Calculated properties

TiVGe₂Si₂ (C2) by r2SCAN => formation energy per atom -0.33 eV per atom
Ti₄Pt₃RuSi₈ (Pm) by BLYP (remark: doubtful: it includes the strain energy of another functional's geometry) => formation energy per atom -0.32 eV per atom
zinc-blende InBi by PW91 (remark: doubtful: it includes the strain energy of another functional's geometry) => formation energy per atom 0.00 eV per atom
cubic CaRuO3 (Pm-3m) by SevenNet-0 (machine-learned potential) => formation energy per atom -1.68 eV per atom
ordered Hf₀.₅Ti₀.₅O₂ (P4̄m2) by PBE => formation energy per atom -3.11 eV per atom; vs measured: HfTiO4 (orthorhombic alpha-PbO2 type, disordered, Pbcn): formation enthalpy -2034 kJ/mol (powder, 298 K, oxide-melt solution calorimetry with tabulated oxide enthalpies)
ordered Sn₀.₈₇₅Si₀.₁₂₅ (P3m1) by PBE (remark: doubtful: it includes the strain energy of another functional's geometry) => formation energy per atom 0.10 eV per atom
CaYAlO₄ (I4mm) by PBE => formation energy per atom -3.21 eV per atom
Mg₂HgS₃ (P3m1) by PBE (remark: doubtful: it includes the strain energy of another functional's geometry) => formation energy per atom -0.97 eV per atom
Zn₃SSe₂ (Cmcm) by MACE-MPA-0 (machine-learned potential) => formation energy per atom -0.53 eV per atom
Ga2Al3P3As2 (Imm2) by LDA (remark: doubtful: it includes the strain energy of another functional's geometry) => formation energy per atom -0.46 eV per atom
Ta₂CuAl (Pmmm) by PET-MAD-S 1.6 (machine-learned potential) => formation energy per atom -0.07 eV per atom
Hf₂Zr₄CP₅ (P3m1) by PBEsol => formation energy per atom -1.29 eV per atom
SnSiO4 (F-43m) by r2SCAN (remark: doubtful: it includes the strain energy of another functional's geometry) => formation energy per atom -2.18 eV per atom
PtNiSe₂ (R3m) by MACE-MPA-0 (machine-learned potential) (remark: doubtful: it includes the strain energy of another functional's geometry) => formation energy per atom -0.18 eV per atom
La₂CoFeO₆ (P4/mmm) by vdW-DF-cx (remark: doubtful: it includes the strain energy of another functional's geometry) => formation energy per atom -2.60 eV per atom
ScInGa₂O₆ (P3̄m1) by vdW-DF => formation energy per atom -2.31 eV per atom